Simulation summary

Crystal  Space group  System  Method  Remark  Bulk modulus B0 [GPa]  measured
monoclinic ordered Hf0.5Ti0.5Si0.5Ge0.5  Pm, monoclinic  -  PET-OMat-S (machine-learned potential)  -  137  -
CdGeO3  R-3c  -  PBEsol  -  198  -
ScGaAl2N4  P4mm  -  PBE  -  213  -
AlGa3As2Sb2  P1  P1 order with 46% unlike pairs  PET-OMat-S (machine-learned potential)  -  52  -
rhombohedral MgPbSeTe  R3m, rhombohedral  -  PET-MAD-S 1.6 (machine-learned potential)  -  46  -
trigonal Y2PTe2S  P-3m1, trigonal  -  SevenNet-0 (machine-learned potential)  doubtful: it relaxed to a cell whose proportions differ from the given one's by over 8%  74  -
rhombohedral ordered Ge0.1Si0.9  R3m, rhombohedral  -  GFN1-xTB (tight binding)  -  83  -
hexagonal Sn3P4  P6_3/m, hexagonal  -  PET-OMat-S (machine-learned potential)  -  36  -
AlP  R-3m  -  PET-MAD-S 1.6+D3(BJ) (machine-learned potential)  -  83  AlP (F-43m): bulk modulus = 95 GPa
orthorhombic ordered Ta0.5Nb0.5N  Pmm2, orthorhombic  -  PET-OMat-S (machine-learned potential)  -  331  -
AuAg2Sb  P3m1  -  PET-OMat-S (machine-learned potential)  -  80  -
tetragonal Ru3TaNb2  P4/mmm, tetragonal  -  PET-OMAD-S (machine-learned potential)  -  240  -
hexagonal ordered Hg0.5Zn0.5Te  P6_3mc, hexagonal  -  PET-OMat-S (machine-learned potential)  -  38  -
hexagonal hafnium  P6/mmm, hexagonal  -  MACE-MPA-0 (machine-learned potential)  -  131  Hf (P63/mmc): bulk modulus = 108.5 GPa (Voigt-Reuss-Hill average from elastic constants)
rhombohedral Ti2NiFeO6  R3, rhombohedral  -  SevenNet-0 (machine-learned potential)  -  131  -
rhombohedral Ti2InLiO6  R3, rhombohedral  -  SevenNet-0 (machine-learned potential)  -  121  -
cubic AlGaAu  F-43m, cubic  -  SevenNet-l3i5 (machine-learned potential)  -  84  -
cubic Nb2PbBaO6  Fm-3m, cubic  -  PBE  -  174  -
orthorhombic ordered Ge0.25Si0.75  Fmm2, orthorhombic  -  GFN1-xTB (tight binding)  -  75  -
rhombohedral Nb2TaZrN4  R-3m, rhombohedral  -  MACE-MPA-0 (machine-learned potential)  -  316  -
tetragonal AuCs2F4  I4/mmm, tetragonal  -  SevenNet-l3i5 (machine-learned potential)  -  27  -
tetragonal ZnTh2  I4/mcm, tetragonal  -  PET-OMat-S (machine-learned potential)  -  67  -
trigonal WTaCN  P3m1, trigonal  -  PET-OMat-S (machine-learned potential)  -  352  -
cubic AlLa3Ge  Pm-3m, cubic  -  PBEsol  -  43  -
tetragonal Sn2CGe  P-4m2, tetragonal  -  PBEsol  -  78  -
Pb3Mg2S4Se  R3m  -  MACE-MPA-0 (machine-learned potential)  -  55  -
orthorhombic SnSi2Ge3  C222, orthorhombic  -  PET-OMat-S (machine-learned potential)  -  60  -
trigonal AlGaInSb3  P3m1, trigonal  -  PBE  -  43  -
NbP  P-6m2  -  PET-OMAD-S (machine-learned potential)  -  175  NbP (I41md): bulk modulus = 207 GPa (synchrotron XRD in a diamond anvil cell)
orthorhombic AlRhMo3Nb3  Pmm2, orthorhombic  -  PET-OMat-S (machine-learned potential)  -  200  -
Ti2N2O  I4/mmm  -  SevenNet-l3i5 (machine-learned potential)  -  180  -
HfSi4C5  R3m  -  PET-OMat-S (machine-learned potential)  -  188  -